First-principles data

compound; space group; system; functional; remark; result; lab value
CsAlTe2; C2/c; (001) surface, 11.9 Å film; sX-LDA; -; electron affinity 2.78 eV; -
ordered Y2NiAl0.5Ga0.5; P4/mmm, no. 123; -; DFT (PBEsol); -; "density of states within about 0.4 eV of the Fermi level 0.635 states/eV per atom; energy of mixing from Y2NiGa and Y2NiAl in the P4/mmm structure 5.051 meV/atom"; -
dibarium trisilicate(100); P21/c, no. 14; 12.4 Å film; rigid-ion Morse (force field); -; surface energy 0.72 J/m2; -
Mo6Nb2W(001); C2/m, no. 12; 9.8 Å film; DFT (PBEsol); -; density of states within about 0.2 eV of the Fermi level 0.826 states/eV per atom; -
Ge2In3La3Ni(10-10); P-62m, no. 189; 19.4 Å film; r2SCAN meta-GGA; -; surface energy 0.84 J/m2; -
columbium; Cccm, no. 66; -; PET-OMat-S (machine-learned potential); -; volume 18.8 Å³/atom; Nb (Im-3m): volume 17.98 Å³/atom (diffraction)
Hf3NSi; Cmcm, no. 63; -; r²SCAN+SOC; doubtful: it includes the strain energy of another functional's geometry; formation energy -1.25 eV/atom; -
fergusonite lutetium orthoniobate; -; substitutional phosphorus impurity at the oxygen site (P(O)) (4-fold site), 6.25% P; r2SCAN meta-GGA; -; calculated gap between filled and empty levels 1.034 eV; -
Cs2PbBr4; C2/m; (100) surface, 12.5 Å film; HISS+SOC; doubtful: it includes the strain energy of another functional's geometry; surface energy 0.12 J/m2; -
MgScZr(100); I4mm, no. 107; 8.0 Å film; DFT (PBEsol); -; density of states within about 0.2 eV of the Fermi level 1.105 states/eV per atom; -
chromium diphosphide; C2/m, no. 12; -; r2SCAN meta-GGA; -; shortest distance between two atoms 2.183 Å; -
orthorhombic beryllium silicon nitride; -; substitutional vanadium impurity at the silicon site, 1 in 8; PBEsol+DMFT; -; "largest lasting moment of a d shell in the paramagnet 1.036 μB; largest instantaneous moment of a d shell 1.669 μB"; -